Computed values

## CaY$_2$NiO$_5$ (P2$_1$/c, no. 14)
r²SCAN+U results
ρ: 5.15 g/cm^3

## Zr$_3$N$_4$ (Pnma, no. 62)
the learned potential PET-MAD, at its own relaxed structure and not DFT's results
equilibrium volume predicted by a machine-learned interatomic potential: 11.84 Å^3/atom
MLIP formation energy (MLIP-relaxed structures): -1.760 eV per atom
ΔE$_{MLIP}$ vs. competing phases (all phases MLIP-relaxed): 64 meV atom⁻¹
measured: Zr3N4 (I-43d): volume 10.94 Å³/atom (diffraction)

## Cs$_2$PtF$_6$ (P$\bar{3}$m1, no. 164)
HSE06 results
calculated minimum vertical gap between the valence and conduction bands: 4.98 eV

## anti-Ruddlesden–Popper Ba4As2O (I4/mmm)
HSE06 results
calculated minimum vertical gap between the valence and conduction bands: 1.23 eV

## alpha-Ge
r²SCAN results
magnetic moment per atom: 0.00 μB per atom

## Mn$_2$NiCu$_2$ (P4$_2$/m, no. 84)
r²SCAN results
modulus of rigidity: 62 GPa
Young's modulus E: 160 GPa

## Al$_3$CO$_2$ (Imm2, no. 44)
r²SCAN+rVV10 results
calculated band gap: 0.85 eV

## LaCoPt$_4$ (P6/mmm, no. 191)
PBEsol results
V/N: 17.4 Å^3/atom

## HfTa$_3$Mn$_3$Fe$_4$Zn (P3m1, no. 156)
r²SCAN results
remark: the magnetic order is undecided
magnetic moment per atom: 0.72 μB per atom

## NaZnAs (P4/nmm, no. 129)
r²SCAN results
B$_0$: 44 GPa

## TiTaN$_3$ (C2/m, no. 12)
r²SCAN results
V/N: 12.3 Å^3/atom

## CrS (Fm$\bar{3}$m, no. 225)
r²SCAN results
ρ: 4.33 g/cm^3
formation energy with respect to competing phases: 2 meV atom⁻¹
cohesive energy: 4.11 eV per atom
D(E$_F$): 0.38 per eV per atom
measured: CrS (monoclinic, C2/c): density 4.09 g/cm³ (theoretical density); CrS (phase not stated): cohesive energy 824 kJ/mol (heats of formation)

## Y$_2$MgO$_4$ (P2$_1$/m, no. 11)
r²SCAN results
formation energy per atom: -3.49 eV per atom

## ScBe4Al (F-43m)
r²SCAN results
formation energy per atom: -0.03 eV per atom

## Mg$_2$V$_3$S$_5$ (P$\bar{6}$m2, no. 187)
r²SCAN results
magnetic moment per atom: 0.00 μB per atom

## NaPdZn (P4/mmm, no. 123)
r²SCAN results
V/N: 21.2 Å^3/atom

## AuSn2SiAs3 (P4/mmm)
r²SCAN+rVV10 results
ρ: 7.03 g/cm^3
formation energy with respect to competing phases: 308 meV atom⁻¹
cohesive energy: 3.35 eV per atom
D(E$_F$): 0.26 per eV per atom

## HfMo$_2$O$_6$ (P2$_1$/c, no. 14)
r²SCAN results
ρ: 7.50 g/cm^3
formation energy with respect to competing phases: 19 meV atom⁻¹
cohesive energy: 6.51 eV per atom
D(E$_F$): 0.11 per eV per atom

## Bi$_2$ZnTiO$_6$ (R3, no. 146)
r²SCAN+D4 results
magnetic moment per atom: 0.00 μB per atom

## Zn$_2$CoF$_6$ (P4$_2$/mnm, no. 136)
r²SCAN+U+rVV10 results
remark: the magnetic order is undecided
maximum atomic magnetic moment μ$_{max}$: 2.64 μB
J$_s$: 0.00 T
ferromagnetic stabilization energy relative to the lowest competing magnetic order: 0.0 meV per magnetic atom

## ScIn$_2$N$_3$ (P3m1, no. 156)
r²SCAN results
V/N: 15.0 Å^3/atom

## Fe3TiO6 (Pna21)
r²SCAN+U results
V/N: 11.1 Å^3/atom

## Na2MgMn2P2F2 (P-3m1)
r²SCAN results
calculated band gap: 1.46 eV

## BeB3N4 (P-43m)
r²SCAN results
calculated band gap: 0.00 eV